CoVSi (I-4m2), neutral Co vacancy (Vac_Co), biaxially strained by -1% in the (001) plane (ordered-cell indices), supercell of 24 atoms
functional: GGA-PBEsol
mean radial shift ⟨Δr⟩ of the defect's first neighbours (negative if inward): -0.082 Å
largest host-atom relaxation distance: 0.198 Å

MgAlInS4 (Imma)
functional: RPBE
E_form: -0.97 eV/atom

MoSi7C8 (R3m), Ga substituting for Si (site 5 of 7), 3.57% Ga
functional: r²SCAN
remark: doubtful: the average over energy may be far from the value at the Fermi level itself, and can even change the other way
electronic density of states near the Fermi level (within about 0.4 eV): 0.100 states/eV per atom

InAlSb2 (R3m), Sn substituting for Sb (next to 3 Al and 1 In), 1 in 14
functional: PBEsol+D3(BJ)
remark: doubtful: it includes the strain energy of another functional's geometry
substitution energy: 0.77 eV

W3TaS4Se4 (P3m1), Sc atom occupying a W lattice site (Sc_W) (site 1 of 3), 1-in-9 replacement
functional: PBE+D3(BJ)
cell parameter a: 3.283 Å
c: 24.75 Å
⟨d_NN⟩ (dopant site, 6-fold coordination): 2.612 Å
ΔV_atom/V_atom: 1.609 %

(1 1 0)-oriented L10 PtCo surface, 5.6 Å slab
functional: GGA-PBEsol
mean nearest-neighbour distance: 2.584 Å
slab thickness between the outermost nuclei: 3.721 Å
shortest interatomic distance: 2.562 Å

(11-20)-oriented ordered Hg0.5Zn0.5S surface (R3m), 7.9 Å slab
functional: GGA-PBE
surface energy σ: 0.31 J/m^2

NbO (Pm-3m), Se atom occupying an O lattice site (Se_O), 1-in-12 replacement
functional: SevenNet-0 (machine-learned potential)
substitution energy: 4.93 eV

ordered Mg0.5Zn0.5Se (P3m1)
functional: GGA-PBE
C13: 31.49 GPa
C33: 91.26 GPa
C44: 16.45 GPa

(11-20)-oriented ordered Sc0.5Al0.5N surface (P3m1), 5.0 Å slab
functional: WC
electron affinity: 2.29 eV

In3GaSe3S, sheet
functional: LDA
remark: doubtful
electron affinity: 4.55 eV

GeCSi4 (P-1)
functional: HSE06
theoretical VBM–CBM gap: 1.06 eV

(0 0 1)-oriented B1 LiBr surface, 8.1 Å slab
functional: GGA-PBEsol
electron affinity: 1.68 eV

PdFe (R-3m)
functional: r²SCAN
magnetization M: 1.66 μB/atom
experiment: Fe0.5Pd0.5 (alloy, Fm-3m): saturation moment per atom = 1.604 μB

ordered MgSn0.5Si0.5N2 (C2), Bi atom occupying a Sn lattice site (Bi_Sn), 1-in-4 replacement
functional: GGA-PBE
substitution energy: 2.56 eV

Mo2WS6 (Cm)
functional: PBE+D3(BJ)
average spacing between neighboring layers: 6.002 Å

wurtzite CdS (P63mc), (10-10) surface, 14.3 Å film
functional: GGA-PBEsol
surface energy σ: 0.39 J/m^2

CoFeB2 (Amm2)
functional: GGA-PBE
remark: without LO-TO splitting
highest-frequency Γ mode without LO–TO splitting: 699 cm-1

ordered In0.4Ga0.4Al0.2P (Cm), neutral P vacancy (V_P) (next to 2 Ga and 2 In), 30-atom supercell, elemental reference states
functional: GGA-PBEsol
ΔE_f: 2.74 eV

SiO2, (100) thin film, ≈10 Å thick, O → S substitution at the outermost O sites
functional: HSE06@PBE
theoretical VBM–CBM gap: 1.66 eV

(0 1 0)-oriented ordered Ga0.75Al0.25P0.25As0.75 surface (Cm), 9.9 Å slab
functional: rSCAN
electron affinity: 4.31 eV

MnNiTe2 (P-3m1), (10-10) surface, 13.9 Å film
functional: MS2
remark: doubtful
magnetization M: 0.80 μB/atom

InAlGaP2As (Cm)
functional: GGA-PBEsol
m_e*: 0.10 m_0

Ga4PtRhLi2 (R-3m), neutral Rh on the Li site (Rh_Li), 32-atom supercell, elemental reference states
functional: GGA-PBE
ΔE_f: -0.10 eV